Computed values

We ran SevenNet-0+D3(BJ) (machine-learned potential) on CS14 in R-3m (under 6 GPa) (remark: without LO-TO splitting) and found that its ω_max(Γ) is 1365 cm-1.
When SnGe3S4 in Pm (-2.4% biaxial strain in the (001) plane) is calculated with rVV10 (remark: without LO-TO splitting), the ω_max(Γ) is 296 cm-1.
We ran PET-OMAD-S (machine-learned potential) on Ag5Cu in P4/mmm (remark: without LO-TO splitting) and found that its ω_max(Γ) is 201 cm-1.
We ran r2SCAN meta-GGA on spinel Mg2SiO4 (+1% biaxial strain parallel to (110)) (remark: without LO-TO splitting) and found that its ω_max(Γ) is 821 cm-1. As measured, unstrained Mg2SiO4 (Fd-3m) has a highest zone-centre phonon of 834 cm⁻¹ (Raman).
We ran PET-MAD-S 1.6 (machine-learned potential) on InGa4As4Sb in Imm2 (remark: without LO-TO splitting) and found that its ω_max(Γ) is 264 cm-1.
We ran PET-OMat-S (machine-learned potential) on TiIr2Ga in Fm-3m (constrained to the MnIr2Ga lattice) (remark: without LO-TO splitting) and found that its ω_max(Γ) is 243 cm-1.
When CaScZn4 in F-43m is calculated with PET-OMat-S (machine-learned potential) (remark: without LO-TO splitting), the ω_max(Γ) is 214 cm-1.
When FrGaO2 in I-42d is calculated with DFT (PBEsol) (remark: without LO-TO splitting), the ω_max(Γ) is 784 cm-1.
We ran DFT (PBEsol) on ZrMo2N3 in P-6m2 (remark: without LO-TO splitting) and found that its ω_max(Γ) is 648 cm-1.
We ran DFT (PBEsol) on Hf2MnRh in P4/mmm (remark: without LO-TO splitting) and found that its ω_max(Γ) is 239 cm-1.
When CsRbOsO4 in I-4 is calculated with HISS+SOC (remark: without LO-TO splitting), the ω_max(Γ) is 953 cm-1.
We ran r²SCAN+D3(BJ) on SiBr4 in I-42m (under 2 GPa) (remark: without LO-TO splitting) and found that its ω_max(Γ) is 479 cm-1.